Simulation summary

Task: estimate the r2SCAN+rVV10 result for Cs2LiAlI6 [Fm-3m].
Answer: ΔE_f -1.3 eV atom⁻¹

Q: What does r²SCAN give for tetragonal Mn8Ir9Ga2 [No. 99]?
A: The ΔE_f is -0.4 eV atom⁻¹.

Q: What does r²SCAN give for orthorhombic Y4Rh4Si7 [No. 63]?
A: The ΔE_f is -1.0 eV atom⁻¹.

Task: estimate the r²SCAN result for orthorhombic CeTaO4.
Answer: ΔE_f -3.5 eV atom⁻¹

Task: estimate the r2SCAN+rVV10 result for orthorhombic TlPb2SbO4 [No. 25].
Answer: ΔE_f -1.2 eV atom⁻¹

Task: estimate the r²SCAN result for YAu2Cd [Fm-3m].
Answer: ΔE_f -0.7 eV atom⁻¹

Task: estimate the GGA-PBE result for Y3Sc3FePd2 [P-62m].
Answer: ΔE_f -0.5 eV atom⁻¹

Task: estimate the GGA-PBE result for tetragonal Ta5Co3 [No. 140].
Answer: ΔE_f -0.1 eV atom⁻¹

Q: What does r2SCAN+U give for tetragonal CuMnO2 [No. 131]?
A: The ΔE_f is -1.3 eV atom⁻¹.

Task: estimate the r2SCAN+rVV10 result for hexagonal Na6ZnSe4 [No. 186].
Answer: ΔE_f -1.2 eV atom⁻¹

Q: What does r²SCAN give for C14 Laves phase LuRe2?
A: The ΔE_f is -0.3 eV atom⁻¹.

Q: What does GGA-PBE give for orthorhombic LiNbO3 [No. 62]?
A: The ΔE_f is -2.4 eV atom⁻¹.
Measurements on LiNbO3 (rhombohedral, R3c) find a formation enthalpy of -1342 kJ/mol (powder, 298 K, oxide melt solution calorimetry with thermochemical cycle).

Task: estimate the r2SCAN+rVV10 result for 1T-MnO2 [P-3m1].
Answer: ΔE_f -2.0 eV atom⁻¹
As measured, MnO2 (Braunstein) has a formation enthalpy of -520 kJ/mol (298 K).

Q: What does GGA-PBE give for Ti3PO2 [Cmcm]?
A: The ΔE_f is -2.0 eV atom⁻¹.

Q: What does r²SCAN give for monoclinic Al(OH)F2 [No. 15]?
A: The ΔE_f is -2.9 eV atom⁻¹.

Q: What does HSEsol give for rhombohedral Cu4MgSe2S [No. 166]?
A: The ΔE_f is -0.5 eV atom⁻¹.